Simulation summary

According to rVV10, trigonal Si4C3Ge (P3m1) has a lattice constant a of 3.068 Å, a lattice constant c of 13.49 Å, a density of 3.337 g/cm³ and a mean distance to the nearest neighbour of 1.969 Å. At the DFT (PBEsol) level, orthorhombic Al2TaNbO8 (Pnc2) shows a lattice constant a of 4.765 Å, a lattice constant b of 4.473 Å, a lattice constant c of 11.29 Å, a density of 6.290 g/cm³ and a mean distance to the nearest neighbour of 1.889 Å. According to DFT (PBEsol), rhombohedral Li16TaNbP8O (R3) (+0.5% isotropic strain within the (0001) plane) has a lattice constant a of 7.047 Å, a lattice constant c of 29.75 Å, a density of 2.526 g/cm³, a mean distance to the nearest neighbour of 2.339 Å, a shortest distance from Nb to its first shell of neighbours of 2.355 Å and a longest distance from Nb to its first shell of neighbours of 2.367 Å. According to DFT-LDA, monoclinic Au4O3S3 (C2) has a lattice constant a of 10.83 Å, a lattice constant b of 4.496 Å, a lattice constant c of 8.427 Å, a density of 9.530 g/cm³, a mean distance to the nearest neighbour of 2.105 Å and a β of the conventional cell of 127.7 °. According to DFT (PBEsol), monoclinic ordered Hf0.5Zr0.5O2 (Pc) (at a pressure of 7.5 GPa) has a lattice constant a of 5.006 Å, a lattice constant b of 5.193 Å, a lattice constant c of 5.120 Å, a density of 8.416 g/cm³, a mean distance to the nearest neighbour of 2.053 Å and a shortest distance from Hf to its first shell of neighbours of 2.030 Å. At the PBE+U level, GdNiGa2Al2 (Cmcm) shows a lattice constant a of 4.084 Å, a lattice constant b of 15.47 Å and a lattice constant c of 6.679 Å. At the r2SCAN meta-GGA level, ZrTi3Si3Ge (Pm) (-1.2% biaxial strain in the (001) plane) shows a lattice constant a of 5.052 Å, a lattice constant b of 3.655 Å, a lattice constant c of 6.769 Å, a density of 5.205 g/cm³, a mean distance to the nearest neighbour of 2.515 Å and a shortest distance from Zr to its first shell of neighbours of 2.612 Å. At the DFT (PBE) level, tetragonal MnPdCo2 (P4mm) (uniaxial [001] strain of -0.75%) shows a lattice constant a of 2.799 Å, a lattice constant c of 13.00 Å, a density of 9.107 g/cm³, a mean distance to the nearest neighbour of 2.516 Å, a shortest distance from Co to its first shell of neighbours of 2.410 Å and a longest distance from Co to its first shell of neighbours of 2.902 Å. At the DFT (PBE) level, In2GaAlO6 (P-6m2) (-4.5% biaxial strain in the (0001) plane) shows a lattice constant a of 3.179 Å, a lattice constant c of 12.59 Å, a density of 6.364 g/cm³, a mean distance to the nearest neighbour of 1.962 Å, a shortest distance from O to its first shell of neighbours of 1.835 Å and a longest distance from O to its first shell of neighbours of 2.174 Å. According to DFT (PBE), orthorhombic ordered Mg0.25Zn0.75Te (Pmm2) has a lattice constant a of 4.422 Å, a lattice constant b of 8.873 Å, a lattice constant c of 6.270 Å, a density of 4.933 g/cm³ and a mean distance to the nearest neighbour of 2.695 Å. According to DFT (PBE), orthorhombic BaSrRu2O6 (Amm2) (uniaxial [100] strain of +1.5%) has a lattice constant a of 7.644 Å, a lattice constant b of 3.274 Å, a lattice constant c of 10.38 Å, a density of 6.684 g/cm³, a mean distance to the nearest neighbour of 2.138 Å and a shortest distance from O to its first shell of neighbours of 1.971 Å. At the DFT-LDA level, triclinic AgSnF6 (P-1) (+1.5% isotropic strain within the (001) plane) shows a lattice constant a of 4.961 Å, a lattice constant b of 5.086 Å, a lattice constant c of 5.540 Å, a density of 5.213 g/cm³, a mean distance to the nearest neighbour of 1.987 Å and a shortest distance from Ag to its first shell of neighbours of 2.080 Å. Experiment gives AgSnF6 (P-1) a = 5.204, b = 5.253, c = 5.632 Å (powder, on the paper's own axes). At the DFT (PBE) level, cubic PdSe2 (Pa-3) (-0.8% isotropic strain within the (111) plane) shows a lattice constant a of 6.255 Å, a density of 7.178 g/cm³, a mean distance to the nearest neighbour of 2.495 Å, a shortest distance from Pd to its first shell of neighbours of 2.609 Å, a longest distance from Pd to its first shell of neighbours of 2.633 Å and a strain normal to the (111) plane of 0.939 %. In the lab, unstrained PdSe2 (distorted pyrite-type orthorhombic, Pbca) shows a density of 6.77 g/cm³. At the PBE+D3(BJ) level, ZrPtS4 (P2/m) (-3% biaxial strain in the (100) plane) shows a lattice constant a of 5.746 Å, a lattice constant b of 3.501 Å, a lattice constant c of 5.653 Å, a density of 6.063 g/cm³, a mean distance to the nearest neighbour of 2.441 Å and a shortest distance from S to its first shell of neighbours of 2.410 Å. At the DFT (PBEsol) level, rhombohedral TlLuS2 (R-3m) shows a lattice constant a of 3.871 Å, a lattice constant c of 22.16 Å, a density of 7.682 g/cm³, a mean distance to the nearest neighbour of 2.793 Å, a shortest distance from Lu to its first shell of neighbours of 2.672 Å and a longest distance from Lu to its first shell of neighbours of 2.672 Å. Experimentally, it has a = 3.98, c = 22.59 Å (alpha-NaFeO2 type). At the DFT (PBEsol) level, orthorhombic HfO2 (Pca21) (uniaxial [100] strain of +1.6%) shows a lattice constant a of 5.312 Å, a lattice constant b of 4.993 Å, a lattice constant c of 5.027 Å, a density of 10.49 g/cm³, a mean distance to the nearest neighbour of 2.058 Å and a shortest distance from O to its first shell of neighbours of 2.029 Å. Experimentally, unstrained HfO2 (tetragonal, P42/nmc) has a density of 10.01 g/cm³ (high-temperature phase).